Calculated properties

crystal  symmetry  case  functional  remark  volume [Å^3/atom]  measured
Cd4SSe3  Cm  -  MACE-MPA-0 (machine-learned potential)  -  29.2  -
In3GaSe4  P3m1  +2% uniaxial strain along [11-20]  PET-OMat-S+D3(BJ) (machine-learned potential)  -  28.5  -
YSc4N5  R-3m  -  PET-OMAD-S (machine-learned potential)  -  11.8  -
germanium  P43212  -  PET-OMat-S (machine-learned potential)  -  21.7  volume 20.45 Å³/atom (diffraction)
NaBaZrBiO6  F-43m  -  DFT-PBE  -  14.9  -
V4MnB2Ge  I4/mcm  -  DFT-PBE  -  11.2  -
PbGeSe3  P3m1  -3% biaxial strain in the (0001) plane  r²SCAN+rVV10  doubtful: it relaxed to a cell whose proportions differ from the given one's by over 8%  24.7  -
Ga2AlNSb2  I-4m2  -  PET-MAD-S 1.6 (machine-learned potential)  -  22.1  -
Nb2CN  Fd-3m  -  PET-OMAD-S (machine-learned potential)  -  10.8  -
Nb3Sn  Pm-3m  -0.5% biaxial strain in the (111) plane  SevenNet-l3i5 (machine-learned potential)  -  19.0  unstrained Nb3Sn (Pm-3n): volume 18.33 Å³/atom (diffraction)
nickel indium sulfide  Fd-3m  -1.5% strain applied along the [111] axis  SevenNet-0 (machine-learned potential)  -  21.0  -
ordered SnZnSe1.5Te0.5  P4/mmm  -  SevenNet-0 (machine-learned potential)  -  24.7  -
zincblende zinc sulfide  -  -  DFT-PBEsol  -  19.2  volume 19.84 Å³/atom (diffraction)
Hf3Nb2O10  I4/mmm  +2.4% equibiaxial strain in (001)  DFT-PBEsol  -  10.7  -
CuPt-type In0.5Ga0.5As  -  -  PET-OMAD-S (machine-learned potential)  -  25.5  -
Tc2Al  I4/mmm  -  PET-OMat-S (machine-learned potential)  -  14.1  -
ordered Hf0.5Zr0.5Mo2N3  P312  -0.5% equibiaxial strain in (0001)  DFT-PBEsol  -  10.3  -
ZnAl2SnO6  P-3m1  -  PBE+D3(BJ)  -  11.3  -
ordered W0.5Mo1.5N  Imm2  -  DFT-r2SCAN  -  12.1  -
gallium phosphide  -  -  MS2  -  20.7  volume 20.24 Å³/atom (diffraction)
FeNiB2  I-4m2  -  MACE-MPA-0 (machine-learned potential)  -  7.8  -
TiNbSe4  Cmmm  -  MACE-MPA-0 (machine-learned potential)  -  23.6  -
WSSe  P-6m2  +4.5% equibiaxial strain in (0001)  PBE+D3(BJ)  -  20.0  -
BaPtP  P213  -  DFT-PBEsol  -  23.1  -